Simulation summary

| Formula | Space group | System | Functional | Remark | Result | measured |
|---|---|---|---|---|---|---|
| B1 MgO | - | under biaxial strain of +2.4% in the (001) plane | PET-OMAD-S+D3(BJ) (machine-learned potential) | - | atomic volume 9 Å3/atom | unstrained MgO (Fm-3m): volume = 9.34 Å³/atom (300 K, diffraction) |
| YLuAl2O6 | P21/c | - | DFT-PBEsol | - | atomic volume 12 Å3/atom | - |
| As2B3GaN2 | #25 | - | HSE06@PBE | - | theoretical direct gap Eg,dir 1.950 eV | - |
| rock-salt CaS | #225 | - | DFT-PBEsol | - | density 2.672 g/cc; mean distance to the closest neighbouring atom 2.820 Å; lattice parameter a 5.639 Å; S-site bond length averaged over the 6 nearest neighbours 2.820 Å | density = 2.59 g/cm³ (oldhamite, calculated from X-ray cell), a = 5.69 Å (cubic) |
| Fe2In2K2O7 | #162 | - | DFT-r2SCAN | - | maximum spin magnetic moment on a single atom 3.950 Bohr magnetons | - |
| 6H-SiC | P63mc | - | DFT-PBE | - | theoretical band gap 2.0 eV | band gap = 3.02 eV (6-layer polytype, an indirect gap, less the exciton's binding energy, at 4.2 K, by photoluminescence) |
| theta-NTa | #187 | at a pressure of 12 GPa | PET-OMat-S (machine-learned potential) | - | atomic volume 11 Å3/atom | NTa (P-6m2) at ambient pressure: volume = 10.78 Å³/atom (diffraction) |
| Mg2SnGeO6 | R3 | - | rigid-ion Morse (force field) | - | bulk modulus B0 165 GPa | - |
| Ag2Cu3InSn2 | #6 | under biaxial strain of -1% in the (100) plane | PET-OMAD-S (machine-learned potential) | - | atomic volume 17 Å3/atom | - |
| WMoS3Se | P3m1 | -0.75% biaxial strain in the (0001) plane | PBE+D3(BJ) | - | theoretical direct gap Eg,dir 1.212 eV | - |
| Ba4Co2Sb2O9 | Fmmm | - | PBE+U | - | formation energy from the elements -2.2 eV per atom | - |
| CaCu2O2 | #141 | - | DFT-r2SCAN | - | atomic volume 13 Å3/atom | - |
| BiC2V | #186 | under biaxial strain of +1.2% in the (0001) plane | PBE+D3(BJ) | - | lowest zone-center optical phonon frequency (negative if imaginary) -25.66 cm-1 | - |
| TaW | P2/m | +0.5% uniaxial strain along [100] | EAM (force field) | - | atomic volume 17 Å3/atom | - |
| AsClTi | #156 | - | DFT (LDA) | - | formation energy from the elements -1.0 eV per atom | - |
| B11 AgTi | - | +0.75% [001] uniaxial strain | DFT-PBEsol | - | lattice parameter a 2.868 Å; c lattice constant 8.099 Å; density 7.764 g/cc; mean distance to the closest neighbouring atom 2.819 Å; shortest Ti nearest-neighbour distance 2.770 Å; distance from titanium to the furthest atom in its first coordination sphere 2.902 Å | unstrained AgTi (tP4, P4/nmm): a = 4.11 Å |
| ordered Ba0.5Ca0.5TiO3 | #44 | - | DFT-PBE | - | reciprocal of the direction-averaged inverse hole effective mass 1.431 m_0 | - |
| PbSSeZn | #123 | - | PET-OMat-S (machine-learned potential) | - | arithmetic mean of the Voigt and Reuss shear moduli 25.97 GPa; Hill Young's modulus EH 66.93 GPa; elastic modulus C11 78.27 GPa; elastic modulus C12 47.17 GPa; elastic modulus C13 25.94 GPa; elastic modulus C33 122.4 GPa | - |
| HfSi4W | #22 | - | DFT-r2SCAN | - | formation energy from the elements -0.3 eV per atom | - |
| GeSi2 | #156 | -1% [0001] uniaxial strain | PET-MAD-S 1.6 (machine-learned potential) | - | atomic volume 21 Å3/atom | - |
| CaO6PbZr2 | #99 | - | SevenNet-l3i5 (machine-learned potential) | without LO-TO splitting | highest phonon wavenumber at q = 0 (without LO–TO splitting) 750 cm-1 | - |
| GeMn3O4 | #8 | - | DFT-PBE | - | total magnetic moment per atom 1.7 Bohr magnetons per atom | - |
| K3NbO8 | #121 | - | DFT-PBEsol | - | theoretical direct gap Eg,dir 2.807 eV | - |
| zinc-blende AlP | - | -4.5% strain along the [110] axis, no transverse cell relaxation | GFN1-xTB (tight binding) | - | total energy per atom referenced to zero strain 19.05 meV per atom; axial stress under uniaxial loading (tensile positive) -6.612 GPa | - |